Simulation summary

Crystal & Space group & Case & Method & Result & measured \\
\hline
LiMg2 & R32 & (10-10) surface, 9.5 Å film & PBE & work function 3.28 eV & - \\
Rb2SnClI5 & I4mm & - & AM05 & energy of formation -1.03 eV per atom & - \\
low cristobalite (silicon dioxide) & - & - & PBE & mean electronic relative permittivity 2.220; long-wavelength refractive index (mean over directions) 1.490; birefringence (extraordinary less ordinary index) -0.003 & electronic permittivity = 2.21 (in the basal plane), refractive index = 1.484 (low-cristobalite, at 589 nm, 298 K, synthetic, mean index, white light, immersion), size of the birefringence = 0.003 (α-cristobalite, at 589 nm, approximate value) \\
Ba6 Ge1 I4 Si1 & Fdd2 & - & PW91 & hole mass (harmonic mean over directions) 2.511 m_e & - \\
Ge$_2$N$_2$O & Cc, #9 & (010) surface plane, thickness t = 10.8 Å & HSE06@PBE & ionization potential 7.54 eV & - \\
WMoGeSi$_3$ & Amm2, #38 & (010) surface plane, thickness t = 4.6 Å & PET-OMat-S (machine-learned potential) & surface energy 1.83 J/m² & - \\
BeGeAsP & Pm, #6 & - & PBE & density of states within about 0.4 eV of the Fermi level 0.065 states/eV per atom & - \\
CuIrO$_3$ & R$\bar{3}$c, #167 & - & PBE & energy of formation -0.58 eV per atom & - \\
Bi3SbS6 & - & sheet & PBE0@PBE & calculated widest gap near the Fermi level 2.414 eV; calculated gap between filled and empty levels 2.414 eV & - \\
antifluorite potassium sulphide & - & (111) surface plane, thickness t = 8.5 Å & TPSS & ionization potential 3.16 eV & - \\
3C-SiC & F-43m & (110) surface, 4.6 Å film, hydrogen-capped & PBE & electron affinity 2.56 eV & - \\
RbNaH$_2$O$_2$ & Pm, #6 & neutral F in an interstitial position, biaxially strained by +1% in the (001) plane (ordered-cell indices), supercell of 36 atoms & PBE & net spin moment of the cell 1 μB; largest spin moment on one atom 0.054 μB & - \\